alpha-TeI (space group P-1)
functional: GLLB-SC
calculated band gap: 1.24 eV
experimental value: optical gap 1.32 eV (α, single crystal, 300 K, allowed transition, optical absorption)

manganese palladium arsenide (MnPdAs) (space group P31m), neutral vacancy on the As sublattice (next to 3 Mn and 6 Pd), simulation box of 27 atoms
functional: GGA-PBE
density of states within about 0.4 eV of the Fermi level: 0.513 states/eV per atom
spin polarisation near the Fermi level: -7.44 %
net spin moment of the cell: 35.36 μB
largest spin moment on one atom: 3.923 μB

indium(III) sulfide (In2S3) (space group Cm)
functional: optB86b-vdW
calculated band gap: 0.77 eV
experimental value: In2S3 (β, I41/amd): band gap 2.0 eV (direct)

(110) intermetallic LiSc surface (space group P4/mmm), 12.5 Å thick film
functional: r²SCAN+rVV10
remark: doubtful: it includes the strain energy of another functional's geometry
surface energy: 0.97 J/m²

(10-10) intermetallic SrCaMg4 surface (space group P6_3mc), 5.5 Å thick film
functional: PET-MAD-S 1.6 (machine-learned potential)
surface energy: 0.62 J/m²

calcium magnesium fluoride (CaMgF4) (space group P4/mmm)
functional: GGA-PBE
static dielectric constant: 14.4

titanium tantalum niobium carbide (TiTa3NbC5) (space group Imm2), (010) surface plane, 6.7 Å thick film
functional: PET-OMat-S (machine-learned potential)
surface energy: 1.31 J/m²

potassium palladium carbide (K2PdC2) (space group P-3m1)
functional: LDA
calculated smallest direct gap: 1.484 eV
experimental value: smallest direct gap 2.55 eV (powder, diffuse reflectance)

LiNbO2 (space group P63/mmc), Zr substituting for Nb, under +1% of biaxial strain in the (0001) plane, 1 in 8
functional: HSE
remark: doubtful: the moment doesn't fit the electron count, so bands are partly filled on this k-mesh
calculated widest gap near the Fermi level: 1.494 eV
calculated gap between filled and empty levels: 0.000 eV
net spin moment of the cell: 0.777 μB
largest spin moment on one atom: 0.122 μB

scandium indium nitride (ScInN2) (space group P3m1), (11-20) surface plane, 3.5 Å thick film
functional: GGA-PBEsol
electron affinity: 2.97 eV

molybdenum mononitride (MoN) (space group P6_3/mmc)
functional: r²SCAN
formation energy: -0.50 eV per atom
experimental value: MoN (phase not stated): formation enthalpy -17 kcal/mol, or -0.369 eV/atom

KCrS2 (space group R-3m), (11-20) surface, 7.2 Å film
functional: LDA
electron affinity: 3.14 eV

Pt2SSe3 (space group P3m1)
functional: LDA
density of states within about 0.4 eV of the Fermi level: 0.250 states/eV per atom

Sn3STe2 (space group P-3m1), neutral Te-on-S antisite defect, 24-atom supercell, elemental reference states
functional: r²SCAN
formation energy: 0.43 eV

CoAg (space group P-6m2), (11-20) surface, 4.1 Å film
functional: RPBE
density of states within about 0.2 eV of the Fermi level: 0.942 states/eV per atom
spin polarisation near the Fermi level: -64.10 %
largest spin moment on one atom: 1.946 μB

InBP2, slab cut parallel to the (11-20) plane, ≈7-Å-thick layer with the outermost P substituted by Sb, indices in the ordered crystal's lattice basis
functional: HSE
calculated band gap: 0.97 eV

cubic RbBH4 (space group F-43m), (001) surface, 13.9 Å film
functional: GGA-PBE
electron affinity: 0.92 eV

SnSi3Ge4 (space group P-43m), Sb substituting for Sn, 1 in 4
functional: r²SCAN
lattice constant a: 5.684 Å
mean distance from the doped site to its 4 nearest neighbours: 2.619 Å
change in volume per atom: -0.138 %

indium niobium oxide (InNbO3) (space group R3m)
functional: GGA-PBEsol
formation energy: -2.09 eV per atom

Ti2MnCo (space group P4/mmm), (110) surface, 6.3 Å film
functional: GGA-PBE
work function: 4.34 eV

indium gallium phosphide (In2GaP3) (space group I-4m2), (100) surface plane, 8.2 Å thick film
functional: HSE06@PBE
calculated band gap: 1.90 eV

HfZrS4 (space group P-3m1), As substituting for S (next to 3 Hf), under +1.5% of biaxial strain in the (0001) plane, 1 in 16
functional: PBE+D3(BJ)
remark: doubtful
net spin moment of the cell: 0.307 μB
largest spin moment on one atom: 0.061 μB

lithium tin nitride (Li2SnN2) (space group P-3m1)
functional: HSE
calculated band gap: 3.19 eV

W2B (space group I4/mcm), under -2% of biaxial strain in the (001) plane
functional: LAK
density of states within about 0.4 eV of the Fermi level: 0.472 states/eV per atom